Computed values

Crystal & Symmetry & System & Method & Remark & Highest zone-center phonon frequency [cm-1] & experiment \\
\hline
HfGeSe & P4/nmm & - & GGA-PBEsol & without LO-TO splitting & 220 & - \\
AgAlS$_2$ & P4$_2$/m & - & GGA-PBEsol & without LO-TO splitting & 505 & - \\
ScInWO6 & P-31c & - & r²SCAN & without LO-TO splitting & 814 & - \\
HfPtNiZn & F$\bar{4}$3m & - & GGA-PBEsol & without LO-TO splitting & 169 & - \\
Pd5InSb & P4/mmm & - & GGA-PBEsol & without LO-TO splitting & 220 & - \\
brookite (TiO$_2$) & - & +1.6% axial strain along [001] at fixed cross-section & GGA-PBEsol & without LO-TO splitting & 823 & unstrained TiO2 (rutile, P42/mnm): highest zone-centre phonon = 826 cm⁻¹ (Raman) \\
HfTi$_2$Mo & Immm & in the HfTi$_2$Cr lattice & GGA-PBEsol & without LO-TO splitting & 255 & - \\
LaFeO$_3$ & Imma & - & PET-OMat-S (machine-learned potential) & without LO-TO splitting & 661 & LaFeO3 (Pnma): highest zone-centre phonon = 642 cm⁻¹ (at 80 K, by Raman scattering, on a powder) \\
TiTaWAl & F$\bar{4}$3m & - & EAM (force field) & without LO-TO splitting & 270 & - \\
Zn$_3$SeTe$_2$ & Imm2 & - & r²SCAN & without LO-TO splitting & 210 & - \\
ZrCuGe & P4/nmm & - & GGA-PBEsol & without LO-TO splitting & 256 & - \\
AgCuGa$_2$O$_4$ & P$\bar{6}$m2 & -2.4% equibiaxial strain in (0001) & PET-OMat-S (machine-learned potential) & without LO-TO splitting & 707 & - \\
scheelite-type BaWO$_4$ & I4$_1$/a & applied [110]–[001] shear of +2.4% & HSE & without LO-TO splitting & 959 & unstrained BaWO4 (I41/a): highest zone-centre phonon = 925 cm⁻¹ (spontaneous Raman) \\
ordered Mg$_{0.25}$Zn$_{0.75}$O & P$\bar{4}$m2 & - & GGA-PBEsol & without LO-TO splitting & 595 & - \\
KRb2TlCl6 & R-3, rhombohedral & - & GGA-PBEsol & without LO-TO splitting & 251 & - \\
Ti$_2$VNi & P4/mmm & - & HSE & without LO-TO splitting & 308 & - \\